DFT results

When the (010) surface of BiSI (Pnma) (6.2 Å film) is calculated with HSE06@PBE, the calculated band gap is 2.38 eV. In experiments on bulk BiSI (Pnma), the band gap is 1.5 eV (powder, room-temperature diffuse reflectance). When gold substituting for zinc in rhombohedral ZnTlGaO₄ (R3m, no. 160) (on 1 of 4 sublattice sites) is calculated with PBEsol+U, the calculated energy separation between the highest filled and lowest empty states is 0.000 eV. When the (110) surface of orthorhombic tridymite (SiO2) (C2221) (13.2 Å film) is calculated with PBE+D3(BJ) (remark: doubtful: it includes the strain energy of another functional's geometry), the surface formation energy is 1.85 J m⁻². As measured, SiO2 (phase not stated) has a mean surface energy of 0.287 J/m² (surface free energy in vacuo). When a free-standing 2D crystal of monoclinic Sb₄As₃Br₃ (C2/m, no. 12) (2L) is calculated with PBE+D3(BJ), the electron work function is 4.87 eV. When a (100) slab of orthorhombic PbSnOF₂ (Pmmn, no. 59) (11.9-Å-thick slab) is calculated with PBE+D3, the calculated band gap is 2.53 eV. We ran PET-OMAD-S (machine-learned potential) on Hg2Zn2Se2TeS (R3m) and found that its E_f is -0.36 eV per atom. When triclinic ordered Si₀.₅Ge₁.₅N₂O (P1, no. 1) is calculated with LDA (remark: doubtful: it includes the strain energy of another functional's geometry), the E_f is -1.21 eV per atom. We ran r2SCAN+rVV10 on a neutral vacancy on the tellurium sublattice in hexagonal Ni₂SbTe₂ (P6₃/mmc, no. 194) (supercell size: 30 atoms) and found that its D(E) averaged from about 0.4 eV below to about 0.4 eV above E_F is 0.512 states/eV per atom.